{"formula": "K2Na2STe", "sg": "P4mm", "xc": "DD-RSH-CAM", "computed E_g^dir [eV]": 3.572}
{"formula": "L10 MnPd", "sg": "P4/mmm", "case": "-2.25% strain along the [110] axis, no transverse cell relaxation", "xc": "TM", "density of states within about 0.4 eV of the Fermi energy [states/eV per atom]": 0.512, "largest on-site spin moment [Bohr magnetons]": 3.854, "strain energy [meV atom⁻¹]": 7.205, "uniaxial stress (tension positive) [GPa]": -6.341, "measured": "unstrained MnPd (CuAuI type, P4/mmm): ordered moment 4.4 μB (for Mn, 298 K, neutron diffraction)"}
{"formula": "Mn4GaAl", "sg": "Cmmm", "case": "-3.6% biaxial strain in the (001) plane, other dimensions held", "xc": "SCAN+rVV10", "density of states within about 0.2 eV of the Fermi energy [states/eV per atom]": 0.918}
{"formula": "RbK2H2F", "sg": "I4/mmm", "xc": "LDA", "harmonic mean of the directional hole effective masses [m_0]": 0.998}
{"formula": "Nb2GeC MAX phase", "sg": "P63/mmc", "xc": "MS-PBEl", "density of states within about 0.2 eV of the Fermi energy [states/eV per atom]": 0.362}
{"formula": "Ru7Rh2", "sg": "P-31m", "xc": "MACE-MPA-0 (machine-learned potential)", "second-order elastic constant C44 [GPa]": 176.1, "isotropic Poisson ratio (VRH)": 0.241, "aggregate compressional wave velocity V_P [km s⁻¹]": 7.018, "speed of sound (shear waves, polycrystal) [km s⁻¹]": 4.097, "Debye characteristic temperature from elastic data [K]": 560.3}
{"formula": "BaSrAu2", "sg": "P4/mmm", "xc": "PBEsol", "cell volume per atom [Å3/atom]": 28.2}
{"formula": "VPd2Au", "sg": "P4/mmm", "case": "+1.5% strain along the [100] axis, no transverse cell relaxation", "xc": "HISS+SOC", "computed band gap [eV]": 0.00}
{"formula": "NaScPb2O6", "sg": "R3", "xc": "HSE12s", "computed band gap [eV]": 2.11}
{"formula": "Ti3Pt2PdCu2Al", "sg": "Amm2", "xc": "LDA", "remark": "doubtful: it includes the strain energy of another functional's geometry", "formation enthalpy [eV/atom]": -0.64}
{"formula": "Cr3Si", "sg": "Fm-3m", "case": "-0.8% uniaxial strain along [001]", "xc": "PBEsol", "cell volume per atom [Å3/atom]": 11.2, "measured": "unstrained Cr3Si (Pm-3n): volume 11.81 Å³/atom (diffraction)"}
{"formula": "Ca2MgS3", "sg": "P-3m1", "xc": "LDA", "average electron effective mass [m_0]": 0.40}
{"formula": "Ti2NbTa3N6", "sg": "R3", "xc": "PBEsol", "computed band gap [eV]": 0.00}
{"formula": "Mg2RuH6", "sg": "Fm-3m", "xc": "LDA", "computed band gap [eV]": 2.99}
{"formula": "Sr2HfS4", "sg": "Pbam", "xc": "PET-OMAD-S (machine-learned potential)", "formation enthalpy [eV/atom]": -1.95}
{"formula": "Be3ZnSeTe3", "sg": "Pm", "xc": "r2SCAN", "formation enthalpy [eV/atom]": -0.54}
{"formula": "SrH2PbO2BrCl", "sg": "Cm", "xc": "PBEsol", "Hill shear modulus [GPa]": 12.35, "E_Hill [GPa]": 32.49, "ω_max(Γ) of the simulation cell [cm^-1]": 3617, "energy relative to the composition-weighted average of SrH2PbO2Br2 and SrH2PbO2Cl2 in their Cm forms [meV atom⁻¹]": 4.478, "isotropic Poisson ratio (VRH)": 0.316, "aggregate compressional wave velocity V_P [km s⁻¹]": 3.004}
{"formula": "BaAuSeF", "sg": "P4/nmm", "xc": "r2SCAN", "cell volume per atom [Å3/atom]": 22.1}
{"formula": "SrBi2S6", "sg": "P-31m", "case": "+2% strain along the [1-100] axis, no transverse cell relaxation", "xc": "r2SCAN", "strain energy [meV atom⁻¹]": 2.459, "uniaxial stress (tension positive) [GPa]": 1.355}
{"formula": "CdIn2SeTe3", "sg": "P1", "xc": "LDA", "harmonic mean of the directional hole effective masses [m_0]": 0.140}
{"formula": "HfTa2MoO6", "sg": "R3", "xc": "r2SCAN+D3(BJ)", "remark": "doubtful: it includes the strain energy of another functional's geometry", "formation enthalpy [eV/atom]": -2.35}
{"formula": "Sr3Ti2SnO9", "sg": "P-3m1", "xc": "PBEsol", "bulk elastic modulus [GPa]": 175}
{"formula": "Sr2Li2SiGe", "sg": "P4mm", "xc": "MACE-MPA-0 (machine-learned potential)", "second-order elastic constant C44 [GPa]": 19.58, "isotropic Poisson ratio (VRH)": 0.255, "aggregate compressional wave velocity V_P [km s⁻¹]": 3.793, "speed of sound (shear waves, polycrystal) [km s⁻¹]": 2.176, "Debye characteristic temperature from elastic data [K]": 247.1}
{"formula": "Cs3F2I", "sg": "P-3m1", "xc": "PBEsol", "cell volume per atom [Å3/atom]": 33.8}
{"formula": "Ga2In2AlN5", "sg": "R-3m", "xc": "MACE-MPA-0 (machine-learned potential)", "softest optical mode frequency at q = 0 (negative if unstable) [cm^-1]": 68.02}
{"formula": "CsTaN2", "sg": "I-42d", "xc": "r2SCAN", "computed E_g^dir [eV]": 2.606, "measured": "CsTaN2 (Fd-3m): band gap 2.2 eV (powder, diffuse reflectance)"}
{"formula": "Ba2In2O5 (barium indate)", "sg": "Ima2", "xc": "HSE06", "computed band gap [eV]": 2.20, "measured": "optical gap 2.94 eV (at an unstated temperature, by diffuse reflectance spectroscopy, on a polycrystal)"}
{"formula": "cubic CsCdCl3", "sg": "Pm-3m", "xc": "HSE06@PBE", "computed band gap [eV]": 2.99, "measured": "CsCdCl3 (P63/mmc): optical gap 4.75 eV (optical absorption)"}
{"formula": "zinc blende cadmium(II) oxide", "xc": "r2SCAN", "average lattice thermal conductivity at 300 K [W m-1 K-1]": 16.49, "orientation-averaged phonon thermal conductivity at 300 K for isotopically pure material [W m-1 K-1]": 17.12}
{"formula": "Si2CN4", "sg": "Aea2", "case": "strained +2.25% in shear between [001] and [100]", "xc": "PBEsol", "softest optical mode frequency at q = 0 (negative if unstable) [cm^-1]": 94.92, "average ε_∞": 3.570, "mean long-wavelength refractive index": 1.889}
{"formula": "BeSiAs2", "sg": "Pna21", "xc": "HISS", "softest optical mode frequency at q = 0 (negative if unstable) [cm^-1]": 94.83}
{"formula": "Ti3PtZn2", "sg": "P4mm", "xc": "PBEsol", "second-order elastic constant C33 [GPa]": 188.0, "second-order elastic constant C44 [GPa]": 99.79, "direction-averaged ω_p [eV]": 2.596, "in-plane Drude plasma frequency [eV]": 3.098, "intraband plasma frequency ω_p (E ∥ c) [eV]": 1.015, "mean ρ_0 × λ over crystal directions [10⁻¹⁶ Ω m²]": 18.50}